Formula & Space group & System & Theory & Remark & Ionization potential (IP) [eV] & measured \\
\hline
monoclinic KO₃Cl(010) slab & - & film thickness 11.2 Å & DFT (PBEsol) & - & 6.76 & - \\
Ga3Al2As5 & Imm2 & (100) surface, 4.1 Å film & DFT-LDA & - & 5.47 & - \\
ordered Hf₀.₅Zr₀.₅O₂(110) slab & I4₁/a & film thickness 7.2 Å & DFT (PBE) & - & 5.95 & - \\
calcium zinc bismuth fluoride (CaZnBiF) & P4/nmm & (100) surface, film thickness 8.4 Å & DFT (PBEsol) & - & 2.73 & - \\
WS2 & P63/mmc & sheet, 4 layers & rev-vdW-DF2 & - & 5.21 & WS2 (R3m): ionisation energy 5.74 eV (film, 1 layer) \\
delta-CdI₂O₆ & - & ultrathin sheet, 1L nanosheet & PBE+D3(BJ) & - & 6.42 & - \\
InSb₃SeTe₅ & Pm & ultrathin sheet, 1L nanosheet & PBE+D3(BJ) & doubtful & 4.88 & - \\
ordered Ga₀.₂Al₀.₈As(100) slab & Imm2 & film thickness 8.0 Å & rSCAN & - & 5.62 & - \\
gallium aluminum sulfide (GaAlS₃) & Cm & (010) surface, film thickness 3.6 Å & PBE+D3(BJ) & - & 5.37 & - \\
Ga₆Te₃SeS₂ & - & ultrathin sheet & DFT (PBEsol) & doubtful & 5.37 & - \\
TiSiO4 & Imm2 & (110) surface, 9.7 Å film & DFT (PBEsol) & - & 6.23 & - \\
Zn₂PBr & R3m & ultrathin sheet, 1L nanosheet & DFT-LDA & doubtful & 4.43 & - \\
SiC(112̄0) slab & P6̄m2 & film thickness 10.8 Å & SCAN & - & 5.21 & SiC (phase not stated): ionisation energy 6.46 eV (p-type; sum of electron affinity and band gap) \\
ordered PbS₀.₆Se₀.₄(112̄0) slab & R3̄m & film thickness 8.5 Å & DFT-LDA & - & 4.84 & - \\
MgAu₂SiS₄ & Pmn2₁ & ultrathin sheet, 1L nanosheet & PBE+D3(BJ) & - & 5.29 & - \\
GeSb₂Te₄ & R3m & ultrathin sheet, 1L nanosheet & rev-vdW-DF2 & doubtful & 5.32 & - \\
rock-salt PbTe(001) slab & Fm3̄m & film thickness 19.3 Å & r2SCAN meta-GGA & - & 4.78 & PbTe (Fm-3m): ionisation energy 5 eV (photoemission threshold) \\
PbGeAs2 & Cm & sheet, 2 layers & PBE+D3(BJ) & - & 4.69 & - \\
BC8 Si(001) slab & - & H-passivated thin film, t = 6.7 Å & DFT (PBE) & - & 4.39 & - \\
ordered Ga₀.₈Al₀.₂P(100) slab & Imm2 & film thickness 7.8 Å & DFT-LDA & - & 5.58 & - \\
Ga₂AlP₂Sb(112̄0) slab & P3m1 & film thickness 6.1 Å & PW91 & - & 5.02 & - \\
zirconium tin sulfide (ZrSnS₄) & C2/m & ultrathin sheet, number of layers: 2 & rev-vdW-DF2 & - & 6.69 & - \\
As₂Se₃ & C2/m & ultrathin sheet, number of layers: 2 & PBE+D3(BJ) & - & 5.12 & - \\
zinc-blende GaP(110) slab & - & film thickness 7.7 Å & DFT (PBE) & - & 5.35 & ionisation energy 6.01 eV ((110) face) \\
ordered Sn₀.₅Ge₀.₅(0001) slab & R3̄m & H-passivated thin film, t = 7.1 Å & PBE+D3(BJ) & - & 4.68 & - \\
NaSbSSe(112̄0) slab & R3m & film thickness 10.2 Å & DFT (PBE) & - & 4.70 & - \\
ThAgPO(100) slab & P4/nmm & film thickness 7.9 Å & r2SCAN meta-GGA & - & 3.30 & - \\
Sr2ZrTiO6 & I4/m & (100) surface, 8.4 Å film & DFT (PBE) & - & 6.13 & - \\
Sb₃GaS₄Te₂ & - & ultrathin sheet & r2SCAN+D3(BJ) & doubtful & 5.11 & - \\
Hg4ZnTe5 & I-4m2 & (100) surface, 4.6 Å film & DFT-LDA & - & 5.30 & - \\
chalcostibite-type CuSbSe₂(010) slab & - & film thickness 10.1 Å & DFT (PBE) & - & 4.93 & CuSbSe2 (Pnma): ionisation energy 4.88 eV (hydrazine solution-processed film) \\
ordered Cd₀.₅Zn₀.₅Te(112̄0) slab & R3m & film thickness 9.0 Å & DFT (PBEsol) & - & 5.34 & - \\